With r2SCAN, we obtain for SnFe3Ge2 [P6/mmm] (-1.5% uniaxial strain along [11-20]) (remark: without LO-TO splitting) a highest-frequency Γ mode without LO–TO splitting of 315 cm-1. Calculations on rhombohedral SSbTi₂ [R3m, rhombohedral] with OFR2 yield a formation energy of -0.97 eV atom⁻¹. Calculations on cubic BiGaMg [F4̄3m, cubic] with HSE06 yield a calculated smallest valence-to-conduction band gap at the same k-point of 0.487 eV and a reciprocal of the direction-averaged inverse hole effective mass of 0.079 m₀. Calculations on fluorite-type CoSi₂ [Fm3̄m, cubic] with SCAN+rVV10 yield a mean density of states in a window of roughly ±0.2 eV centred on E_F of 0.321 states/eV per atom and an average electron speed at the Fermi level of 7.924 10⁵ m/s. With LDA, we obtain for rhombohedral Au₃SeTaTe₃ [R3m, rhombohedral] a formation energy of -0.21 eV atom⁻¹. Calculations on hexagonal NPdZr₂ [P6₃/mmc, hexagonal] with r2SCAN yield an intrinsic resistivity at 300 K of 94.9 μΩ-cm. With r2SCAN, we obtain for orthorhombic Al₃As₂InP₂ [Cmm2, orthorhombic] a formation energy of -0.60 eV atom⁻¹. Calculations on hexagonal B₂CaCu₃ [P6/mmm, hexagonal] with PBEsol yield a mean density of states in a window of roughly ±0.2 eV centred on E_F of 0.531 states/eV per atom, an isotropically averaged Drude plasma energy of 6.071 eV, a Drude plasma frequency for light polarized in the basal plane of 5.732 eV, an unscreened plasma frequency along c of 6.697 eV, an orientation-averaged ρλ product of 8.072 10⁻¹⁶ Ω m² and an ab-plane ρ × λ of 8.369 10⁻¹⁶ Ω m². Calculations on tetragonal AuCaGe₂Li [I4̄m2, tetragonal] with PBEsol yield an incompressibility of 69 GPa. With SCAN, we obtain for rhombohedral AsBiCdO₆Sr [R3, rhombohedral] (remark: doubtful: it includes the strain energy of another functional's geometry) a formation energy of -1.71 eV atom⁻¹. Calculations on rocksalt SeSn [Fm3̄m, cubic] with HSE06 yield a V/N of 27.0 Å^3/atom. Experiment gives it a volume of 27.27 Å³/atom (diffraction). With HSE06, we obtain for rhombohedral CdMg₆S₇ [R3m, rhombohedral] an electron effective mass m* of 0.29 m₀. Calculations on trigonal Al₂GaP₃ [P3m1, trigonal] with LDA yield a V/N of 20.1 Å^3/atom. Calculations on triclinic Br₄GaHg [P1̄, triclinic] with HSE06+D3(BJ) yield a calculated E_gap of 3.42 eV. Calculations on orthorhombic Se₂TeZn₃ [C222, orthorhombic] with HSE06 yield a calculated smallest valence-to-conduction band gap at the same k-point of 1.150 eV. Calculations on orthorhombic Hf₃N₂O₃ [Cmcm, orthorhombic] with HSE06+BSE yield an E_b (lowest direct exciton) of 0.471 eV, a photon energy of the first optically allowed exciton resonance of 4.246 eV and a refractive index at 589 nm including excitonic effects of 2.298.